In the lab, O2Zr (monoclinic, P21/c) shows a formation enthalpy of -1094.3 kJ/mol (298 K). DFT-PBE gives fluorite O2Zr an E_f of -3.32 eV per atom. DFT (LDA) predicts that ordered GaTe0.25Se0.25S0.5 in #156 (ε_biax = -0.8% in the (0001) plane) has a strain energy Es of 1.110 meV atom⁻¹ and an average in-plane stress (tensile positive) of -0.954 GPa. HSE06@PBE gives ordered InTe0.25Se0.5S0.25 in #156 a theoretical smallest direct gap of 0.746 eV. DFT (LDA) gives a sheet of GeBiSbTe4 (+2% uniaxial strain in its plane, at right angles to a shortest lattice vector) (remark: doubtful) an EA of 5.36 eV. DFT-PBE predicts that cassiterite (O2Sn) (ε_biax = -2% in the (001) plane) has a reciprocal of the direction-averaged inverse hole effective mass of 1.430 m0 and an average in-plane stress (tensile positive) of -5.603 GPa. revPBE+D3(BJ) predicts that zinc-blende BSb has a reciprocal of the direction-averaged inverse hole effective mass of 0.207 m0. DFT-PBEsol gives RhCu in R-3m a ρ of 10.84 g/cm³, an average nearest-neighbour interatomic distance of 2.604 Å, a unit-cell parameter a of 2.641 Å, a unit-cell parameter c of 12.67 Å and an average nearest-neighbor distance at the 12-coordinate Rh site of 2.622 Å. DFT-r2SCAN predicts that a sheet of IPW (biaxially strained in plane by -1.5%) (remark: doubtful) has a WF of 2.97 eV. PBE+D3(BJ) predicts that ordered WSe1.25Te0.75 in #8 (+1.5% axial strain in the [001] direction) has a volume of 21.8 Å3/atom. In the lab, Se2Ti (P-3m1) shows a volume of 21.60 Å³/atom (diffraction). vdW-DF-cx predicts that 1T-Se2Ti has a volume of 21.6 Å3/atom. PBE0@PBE gives ordered AlP0.75As0.25 in #8 a theoretical band-gap energy of 2.81 eV. Experimentally, In0.5Ga0.5N (alloy, wurtzite, P63mc) has a band gap of 1.75 eV (film, 295 K, optical absorption). optB88-vdW predicts that ordered In0.5Ga0.5N in #156 (remark: doubtful: the gap is so narrow that the bands may be crossed or inverted) has a theoretical smallest direct gap of 0.135 eV. Experimentally, AlCu (C2/m) has a volume of 14.03 Å³/atom (diffraction). DFT-PBEsol predicts that AlCu in Pm-3m has a volume of 12.9 Å3/atom. DFT-PBE predicts that HfTiSn2O8 in P3m1 (+1.5% uniaxial strain along [0001]) has a theoretical band-gap energy of 3.65 eV. DFT-PBE gives CoMoNiSi3 in #160 (ε_biax = -0.8% in the (0001) plane) a theoretical band-gap energy of 0.00 eV. MACE-MPA-0 (machine-learned potential) predicts that CN2Nb2V in #71 has a bulk modulus B0 of 246 GPa.